First-principles data

In the lab, Ba3NiSb2O9 (P63mc) shows a volume of 14.15 Å³/atom (diffraction).
Task: estimate the DFT (LDA) result for Ba3NiSb2O9 in P63mc.
Answer: volume 13.3 Å³ per atom